{"formula": "NiO2F2", "sg": "P-1", "xc": "rVV10", "volume [Å³/atom]": 11.4}
{"formula": "Zr4GaSnC2", "sg": "P-6m2", "xc": "HSE03", "volume [Å³/atom]": 17.4}
{"formula": "ZrAlSe", "sg": "P4/nmm", "xc": "r2SCAN", "volume [Å³/atom]": 19.9}
{"formula": "PbTe", "sg": "P6_3/mmc", "xc": "LAK", "volume [Å³/atom]": 38.0, "measured": "PbTe (Fm-3m): volume = 33.90 Å³/atom (diffraction)"}
{"formula": "Ir5Ni", "sg": "P4/mmm", "xc": "OFR2", "volume [Å³/atom]": 13.5}
{"formula": "CuAgHgSnS4", "sg": "I-4", "xc": "vdW-DF3-opt1", "volume [Å³/atom]": 22.6}
{"formula": "In4Al2NAs5", "sg": "Pm", "xc": "HSE06", "volume [Å³/atom]": 24.0}
{"formula": "ordered Mg3Si0.5Sn0.5", "sg": "Amm2", "xc": "r2SCAN", "volume [Å³/atom]": 21.2}
{"formula": "HfSi2C3", "sg": "Pmm2", "xc": "PET-MAD-S 1.6 (machine-learned potential)", "volume [Å³/atom]": 12.0}
{"formula": "In3Al2GaSb6", "sg": "P31m", "case": "+0.75% biaxial strain in the (0001) plane", "xc": "LDA", "volume [Å³/atom]": 31.2}
{"formula": "Li4CaP2", "sg": "R-3m", "xc": "r2SCAN", "volume [Å³/atom]": 16.5}
{"formula": "LaAuSi", "sg": "I-4m2", "xc": "r2SCAN", "volume [Å³/atom]": 23.5}
{"formula": "TaW2MoAs4", "sg": "Amm2", "xc": "optB88-vdW", "volume [Å³/atom]": 17.0}
{"formula": "Zn3STe2", "sg": "Imm2", "xc": "HSE06", "volume [Å³/atom]": 25.7}
{"formula": "ordered Sn0.125Ge0.75Si0.125", "sg": "P3m1", "xc": "HSEsol", "volume [Å³/atom]": 23.3}
{"formula": "SrCaZn", "sg": "P4/nmm", "xc": "PBEsol", "volume [Å³/atom]": 33.2}